Calculated properties

According to r²SCAN, Sn2Pb3Se6 (C2) has a calculated density of 6.643 g/cm³, a nearest-neighbor distance averaged over all atoms of 2.803 Å, a unit cell dimension a of 7.718 Å, a b lattice parameter of 12.35 Å, a c-axis lattice parameter of 7.350 Å and a β angle of the conventional unit cell of 108.0 degrees.
At the HSE level, Y3Sc2GaN6 (P4/mmm) (on the lattice of Y3Sc2InN6) shows a calculated direct band gap of 1.238 eV.
At the r²SCAN level, SrAgSi3 (I4mm) (+2.4% biaxial strain in the (110) plane, other dimensions held) shows an electronic density of states near the Fermi level (within about 0.2 eV) of 0.225 states/eV per atom, a strain-induced change in total energy of 11.45 meV/atom and an average in-plane stress (σxx + σyy)/2 (tensile > 0) of 3.674 GPa.
According to GGA-PBEsol, CsKH2 (R3m) has an enthalpy of formation of -0.19 eV atom⁻¹.
According to HSE, CdMnCr4Se8 (F-43m) has a maximum atom-resolved spin moment of 4.528 μB.
According to r²SCAN, ZnCd3SeTe3 (R3m) (remark: without LO-TO splitting) has a highest-frequency Γ mode without LO–TO splitting of 188 1/cm.
According to DFT-LDA, KLaO2 (P63/mmc) has an average volume per atom of 17.6 A^3/atom. Experiment gives KLaO2 (R-3m) a volume of 18.49 Å³/atom (diffraction).
At the r²SCAN level, Y4N2S2Se (C2/m) shows a directionally averaged hole effective mass (harmonic mean) of 0.629 m_e.
At the GGA-PBEsol level, CaMgScAg3 (I4/mmm) shows a bulk modulus B0 of 62 GPa.
According to optB88-vdW, Sr2MnPbTe4 (P2/m) has a total magnetic moment per atom of 0.62 Bohr magnetons per atom.
At the optB86b-vdW level, Ca2PbSnO6 (P21/c) (remark: doubtful: it includes the strain energy of another functional's geometry) shows an enthalpy of formation of -2.27 eV atom⁻¹.
At the MACE-MPA-0 (machine-learned potential) level, DyAg3Ga2 (P6/mmm) shows an average volume per atom of 19.8 A^3/atom.